Computed values

AgAlSSe (space group P3m1, #156)
functional: r2SCAN+SOC
calculated lowest direct band-gap energy E_dir: 1.412 eV

berndtite (S2Sn) (space group P-3m1, #164), +1.5% shear, axes [1-100] and [0001]
functional: RS-DDH
calculated lowest direct band-gap energy E_dir: 2.767 eV
expt.: unstrained S2Sn (P-3m1): smallest direct gap = 2.88 eV (optical measurement)

AlInN3Sc (space group P3m1, #156)
functional: GW (G₀W₀@r2SCAN)
calculated lowest direct band-gap energy E_dir: 3.616 eV

ordered In0.2Al0.8P (space group R3m, #160), -0.5% biaxial strain parallel to (0001)
functional: M05-2X
calculated lowest direct band-gap energy E_dir: 5.033 eV

GeO4Ti (space group I-4m2, #119)
functional: HSE06
calculated lowest direct band-gap energy E_dir: 4.343 eV

Be2Cd3STe4 (space group Imm2, #44), at 4 gigapascals
functional: HSEsol
calculated lowest direct band-gap energy E_dir: 1.884 eV

ferroelectric LiNbO3 (space group R3c)
functional: revPBE0
calculated lowest direct band-gap energy E_dir: 5.932 eV
expt.: smallest direct gap = 4.3 eV (single crystal, 298 K, direct transition)

Cu2ZnI4 (space group I-42m), +1% uniaxial strain along [100]
functional: evGW@r2SCAN
calculated lowest direct band-gap energy E_dir: 3.478 eV
expt.: Cu2ZnI4 (I-42m): band gap = 3.1 eV (film, optical absorption)

MgSnO3 (space group P21/m), -2.4% uniaxial strain along [010]
functional: HSE06
calculated lowest direct band-gap energy E_dir: 4.301 eV
energy difference ΔE with respect to the unstrained lattice: 5.559 meV/atom
σ (uniaxial, tension positive): -5.767 GPa

Pb2Zn2Se3Te (space group Pm)
functional: B1WC
calculated lowest direct band-gap energy E_dir: 1.752 eV

HfTi2Fe3Al6 (space group Imm2)
functional: HSE06
calculated lowest direct band-gap energy E_dir: 0.980 eV

B2MgO6Sr2 (space group C2/m, #12)
functional: DD-r2SCANH
calculated lowest direct band-gap energy E_dir: 8.465 eV
expt.: optical gap = 7.21 eV (single crystal, UV cut-off edge in transmission)